Task: estimate the r²SCAN+rVV10 result for Bi₂CuAlS₅ (space group Pnma).
Answer: theoretical least direct gap 0.85 eV

Q: What does r2SCAN meta-GGA give for Ba₂Cu₂Se₃ (space group P1)?
A: The theoretical least direct gap is 1.58 eV.

Q: What does r²SCAN+rVV10 give for BiSnCl₅ (space group P1̄)?
A: The theoretical least direct gap is 2.95 eV.

Q: What does HSE06 hybrid DFT give for Mg₂MnWN₄ (space group Pmn2₁)?
A: The theoretical least direct gap is 3.99 eV and the density is 5.51 g/cm³.

Q: What does HSE06 hybrid DFT give for Na4MgWO6 (space group C2/m)?
A: The theoretical least direct gap is 4.36 eV and the theoretical band gap with spin-orbit coupling is 4.30 eV.

Q: What does HSE06 hybrid DFT give for SbAsSe₃ (space group P3₁)?
A: The theoretical least direct gap is 1.05 eV.

Q: What does HSE06 hybrid DFT give for Rb2Cr2Te2S (space group P2/m)?
A: The theoretical least direct gap is 1.57 eV.

Task: estimate the HSE06+D3 result for SnIr₂O₇ (space group C2/c).
Answer: theoretical least direct gap 0.41 eV and density 9.47 g/cm³

Q: What does HSE06 hybrid DFT give for LiCuIn₂Te₄ (space group P222₁)?
A: The theoretical least direct gap is 1.53 eV and the theoretical band gap with spin-orbit coupling is 1.28 eV.

Task: estimate the HSE06 hybrid DFT result for Ca2GaZr2N5 (space group P3m1).
Answer: theoretical least direct gap 2.43 eV and theoretical band gap with spin-orbit coupling 1.73 eV

Q: What does r²SCAN+rVV10 give for ScAlZrSe₅ (space group Pmn2₁)?
A: The theoretical least direct gap is 0.96 eV.

Q: What does r2SCAN meta-GGA give for BaIn₂ZrSe₆ (space group P1̄)?
A: The theoretical least direct gap is 1.42 eV.

Q: What does HSE06 hybrid DFT give for CaVO2 (space group Fd-3m)?
A: The theoretical least direct gap is 2.73 eV.

Q: What does HSE06 hybrid DFT give for Mg₃VO₄ (space group R3̄m)?
A: The theoretical least direct gap is 3.45 eV.

Q: What does HSE06 hybrid DFT give for MgBe₂As₂ (space group P3̄m1)?
A: The theoretical least direct gap is 3.15 eV.

Q: What does r²SCAN+rVV10 give for LaMg₂MnGaP₄ (space group P2₁/c)?
A: The theoretical least direct gap is 0.91 eV.

Q: What does r²SCAN+U+rVV10 give for Bi₃CuO₆ (space group P2/m)?
A: The theoretical least direct gap is 0.76 eV.

Task: estimate the r2SCAN meta-GGA result for BaMgO₂ (space group Pnma).
Answer: theoretical least direct gap 3.49 eV

Q: What does r²SCAN+rVV10 give for Y₂MgZrTe₆ (space group P2) (non-spin-polarized)?
A: The theoretical least direct gap is 0.32 eV.

Task: estimate the r2SCAN meta-GGA result for GeIr₂O₅ (space group P1̄).
Answer: theoretical least direct gap 1.05 eV

When CoF3 (hexagonal, R-3c) is measured, the density is 3.88 g/cm³.
Task: estimate the HSE06 hybrid DFT result for CoF₃ (space group C2/c).
Answer: theoretical least direct gap 4.13 eV, density 3.71 g/cm³ and energy above competing phases -165 meV/atom

Q: What does r²SCAN+U give for Cu₅V₂O₁₀ (space group P3̄m1)?
A: The theoretical least direct gap is 1.52 eV.

Q: What does r2SCAN meta-GGA give for GaTi₂SiN₅ (space group P1̄)?
A: The theoretical least direct gap is 1.31 eV.

As measured, PdSeO3 (P21/m) has an optical gap of 2.71 eV (nanostructure, 2 layers, UV-vis absorption).
Task: estimate the HSE06 hybrid DFT result for PdSeO₃ (space group P2₁/m).
Answer: theoretical least direct gap 3.14 eV and theoretical band gap with spin-orbit coupling 2.70 eV

Q: What does r²SCAN+rVV10 give for CoGaSe₃ (space group Pmc2₁)?
A: The theoretical least direct gap is 1.09 eV.

Task: estimate the HSE06 hybrid DFT result for AuIrO₂ (space group R3̄m).
Answer: theoretical least direct gap 2.87 eV

Task: estimate the HSE06 hybrid DFT result for Ra2PtO2 (space group I4/mmm).
Answer: theoretical least direct gap 1.97 eV

Q: What does HSE06 hybrid DFT give for tetragonal SrZrO₃ (space group I4/mcm)?
A: The theoretical least direct gap is 5.29 eV.

Task: estimate the r²SCAN+rVV10 result for Mn₃SiSe₅ (space group P2₁).
Answer: theoretical least direct gap 2.19 eV

Task: estimate the HSE06 hybrid DFT result for MnScCrTe4 (space group Imma).
Answer: theoretical least direct gap 0.97 eV

Task: estimate the r2SCAN meta-GGA result for Sr₃La₂Sb₄ (space group P6₃/mmc).
Answer: theoretical least direct gap 0.73 eV

Q: What does HSE06 hybrid DFT give for Cs₉(CN)₂I₇ (space group C2/m)?
A: The theoretical least direct gap is 5.13 eV.